| Formula | Symmetry | System | Theory | Remark | Result | experimental value |
|---|---|---|---|---|---|---|
| ordered Sb2Se1.5Te1.5 | Immm, No. 71 | (010) facet, 9.1 Å thick layer | HSE06 | - | computed energy gap 0.00 eV | bulk Sb2Se1.5Te1.5 (alloy): optical gap = 0.09 eV (optical properties) |
| Ga5Zr3 | Cmcm, No. 63 | Al_Ga center (site 1 of 3), 1 out of 20 | r2SCAN+SOC | doubtful: it includes the strain energy of another functional's geometry | ΔE_sub 0.18 eV | - |
| Y2GeAs | - | slab model of the (010) surface, around 11 Å in thickness, indices relative to the ordered structure's axes, outermost Y exchanged for Sc | optB86b-vdW | - | density of states N(E) averaged over approximately EF ± 0.2 eV 0.531 states/eV per atom | - |
| ScY2MgC | P4/mmm, No. 123 | Hf_Sc center, 1 out of 6 | HSE06 | - | density of states N(E) averaged over approximately EF ± 0.4 eV 0.602 states/eV per atom | - |
| Al7Co2Fe2 | C2/m, No. 12 | (010) facet, 11.1 Å thick layer | HSE03 | - | density of states N(E) averaged over approximately EF ± 0.2 eV 0.240 states/eV per atom; spin polarization around the Fermi energy -0.36 %; maximum atom-resolved spin moment 2.655 Bohr magnetons | - |
| AuTi6As2 | P-62m, No. 189 | (10-10) facet, 18.2 Å thick layer | r2SCAN | - | avg. NN distance rNN 2.620 Å; film thickness t from the outermost nuclear positions 16.55 Å; minimum nearest-neighbour distance 2.564 Å | - |
| scheelite-type CaMoO4 | I41/a | Er substituting for Mo, 1 in 8 | HSE06 | doubtful | computed largest Eg near the Fermi energy 1.445 eV | undoped CaMoO4 (tetragonal scheelite, I41/a): band gap = 4.5 eV (single crystal, optical absorption) |
| In6Au5Sb4 | P1, No. 1 | neutral v_Au center (site 5 of 5), 30-atom supercell, elemental reference states | PBEsol | - | E_form 1.02 eV | - |
| MoSi2C3 | P63mc | neutral C-on-Si antisite (site 1 of 2), 48-atom cell | optB88-vdW | - | density of states N(E) averaged over approximately EF ± 0.4 eV 0.315 states/eV per atom | - |
| In2TeS4 | I4/m | neutral Te vacancy, 28-atom cell, from the pure elements | PBEsol | - | E_form 2.23 eV | - |
| Al2CuCoRh2Ti2 | P-4m2, No. 115 | Ga_Al center, 1 out of 8 | PBEsol | - | unit-cell parameter a 4.221 Å; c 5.988 Å; doped-site bond distance d_avg, averaged over the 8 nearest neighbours 2.601 Å; relative variation of the volume per atom -0.017 % | - |
| VMgO2 | I4_1/amd, No. 141 | Sr_Mg center, 1 out of 8 | r2SCAN+SOC | - | total magnetic moment per cell 0.000 Bohr magnetons; maximum atom-resolved spin moment 2.533 Bohr magnetons; largest orbital moment magnitude on any atom 0.024 Bohr magnetons | - |